At the r2SCAN+rVV10 level, SrLaTaO<sub>5</sub> (Cmc2<sub>1</sub>) shows an atomic volume of 13.7 Å³ per atom.
At the r2SCAN+U level, SrMn<sub>3</sub>O<sub>4</sub> (I-42m) shows an enthalpy of formation of -2.17 eV atom⁻¹.
At the DFT-HSE06 level, I<sub>7</sub>Cl (P1) shows a calculated minimum direct band gap of 2.01 eV.
According to DFT-PBE, ε-NbN (P63/mmc) has an incompressibility of 315 GPa. As measured, NbN (hexagonal epsilon-NbN, P63/mmc) has a bulk modulus of 373.3 GPa (ceramic, 300 K, ultrasonic interferometry).
At the r2SCAN+U level, Sr2NiPoO6 (C2/m) shows a largest local moment of 1.65 μ_B, a net magnetization of 0.00 T and an energy of the lowest non-ferromagnetic order relative to the ferromagnetic state of -44 meV per magnetic atom.
At the the free ion's multiplets level, EuMoO3N (Cc) shows a free-ion μ<sub>eff</sub> of the f ion at 300 K of 3.1 μ_B.
According to DFT-r2SCAN, CsRbPtHg (F-43m) has an enthalpy of formation of -0.04 eV atom⁻¹.
According to DFT-HSE06, KAu3Se2 (P-3m1) has a calculated E<sub>gap</sub> of 2.26 eV.
At the DFT-r2SCAN level, Ni<sub>2</sub>PdO<sub>3</sub> (P-3m1) shows an atomic volume of 9.8 Å³ per atom.
At the DFT-r2SCAN level, K2Se3 (Pnma) shows a magnetic moment of 0.00 μB/atom.
At the DFT-r2SCAN level, BaSrAlVO<sub>6</sub> (F-43m) shows a mass density of 5.79 g/cm^3, an E<sub>hull</sub> (compound itself excluded from the hull) of 156 meV atom⁻¹ and a cohesion energy of 5.96 eV atom⁻¹.
At the DFT-r2SCAN level, TlNi<sub>2</sub>SbTe<sub>2</sub> (P6<sub>3</sub>/mmc) (no spin) shows an enthalpy of formation of -0.24 eV atom⁻¹.
At the r2SCAN+U fit to orders, Monte Carlo level, Li<sub>2</sub>CrCl<sub>2</sub>F<sub>2</sub> (Fdd2) (transition: Néel) shows a Néel temperature from energy mapping of 25 K.
According to r2SCANh, MgScBS<sub>4</sub> (Pnma) has a calculated E<sub>gap</sub> of 2.02 eV.
At the DFT-r2SCAN level, LaLu<sub>3</sub>S<sub>6</sub> (P2<sub>1</sub>/m) shows an atomic volume of 22.9 Å³ per atom.
At the r2SCAN+rVV10 level, Tl<sub>3</sub>VCl<sub>5</sub> (P6<sub>3</sub>/mcm) shows an atomic volume of 25.9 Å³ per atom.